DFT results

copper metaborate CuB₂O₄ by r²SCAN => total magnetic moment per atom 0.1 μB per atom
pyrite-type NiS₂ by optB86b-vdW => bulk modulus B0 104 GPa [measured: bulk modulus = 109 GPa (vaesite, linear P-V fit to 4 GPa, static compression)]
yttrium telluride (YTe₃) [Cmcm] by SCAN => compressional wave velocity vp 3.21 km/s, shear sound velocity 1.78 km/s, TD 174 K [measured: Debye temperature = 184 K (in the charge-density-wave state, from the low-temperature heat capacity, on a single crystal)]
stibnite Sb2S3 [Pnma] by rev-vdW-DF2 => theoretical bandgap 1.2 eV [measured: band gap = 1.72 eV (orthorhombic, 298 K, direct)]
alpha-PdSn₂ by RPBE => formation enthalpy -0.3 eV per atom [measured: formation enthalpy = -150 kJ/mol (at 300 K, by direct drop calorimetry)]
gallium bromide (GaBr₃) [P2₁/c] by vdW-DF2 => cell length a 9.181 Å, b 5.724 Å, c-axis length 11.248 Å, unit-cell angle β 107.52 deg
Mn₃Al₂Si₃O₁₂ [Ia-3d] by MS2 => elastic tensor component C33 302 GPa, elastic tensor component C44 88.8 GPa, elastic tensor component C66 88.8 GPa [measured: C44 = 95.2 GPa (spessartite, garnet, single crystal, 298 K, 95 mol% spessartite)]
manganese tantalum oxide (Mn₃Ta₂O₈) [I4₁/a] by vdW-DF2 => formation enthalpy -2.5 eV per atom